First-principles data

WC predicts that NiGe (nickel germanide) in P2_13, No. 198 has a volume of 12.7 Å³ per atom. In experiments on NiGe (Pnma), the volume is 13.40 Å³/atom (diffraction).

PET-MAD-S 1.6 (machine-learned potential) predicts that N2SSnY4 in P-6m2, No. 187 has an elastic constant C44 of 76.37 GPa, a Poisson's ratio (Hill average) of 0.223, a longitudinal speed of sound in a polycrystal of 5.801 km/s, a transverse speed of sound in a polycrystal of 3.465 km/s and an elastic Debye temperature of 425.7 K.

MACE-MPA-0+D3(BJ) (machine-learned potential) gives Cu2HgIn2Se5 (copper mercury indium selenide) in Cm, No. 8 a lowest optical phonon at the zone centre (negative if imaginary) of 22.32 cm⁻¹.

PBEsol+DMFT predicts that the Pt-Pd compound PtPd2 in P-3m1, No. 164 (+2% biaxial strain parallel to (0001)) has a largest lasting moment of a d shell in the paramagnet of 0.099 μB, a largest instantaneous moment of a d shell of 0.730 μB and a mass enhancement of the quasiparticles of 1.114.